DFT results

## Sn3Ti2S4Se6 (P3m1, trigonal), on the lattice of Hf2Sn3S4Se6
r2SCAN+D3(BJ) results
remark: doubtful: the gap is so narrow that the bands may be crossed or inverted
theoretical Eg^dir: 0.100 eV

## LiNCO (R-3, rhombohedral)
r2SCAN results
V/N: 13.1 Å³ per atom

## GdIr2Ga2 (I4/mmm), +2% uniaxial strain along [001], other dimensions held
r2SCAN results
mean density of states in a window of roughly ±0.2 eV centred on EF: 0.468 states/eV per atom
spin polarization near the Fermi level: -10.84 %
largest local magnetic moment (spin contribution): 7.158 μB
E_strain: 4.768 meV/atom
σ_uniaxial (tensile > 0): 4.122 GPa

## SnCuLaS3 (P2_1/m, monoclinic), -1% biaxial strain in the (001) plane
PBEsol results
V/N: 22.6 Å³ per atom

## Zn2Cd2MgSr (P-3m1, trigonal)
PBEsol results
remark: without LO-TO splitting
top zone-centre optical mode: 196 cm⁻¹

## ScCu2NiB (P4/mmm)
HSEsol results
V/N: 12.2 Å³ per atom

## KRhF6 (R-3), at 10 GPa
HSE06 results
remark: doubtful
theoretical band gap: 1.77 eV

## SnNa2TeO6 (R3, rhombohedral), +2% uniaxial strain along [0001]
PBEsol results
V/N: 13.4 Å³ per atom
observed: unstrained SnNa2TeO6 (P21/c): volume = 11.35 Å³/atom (diffraction)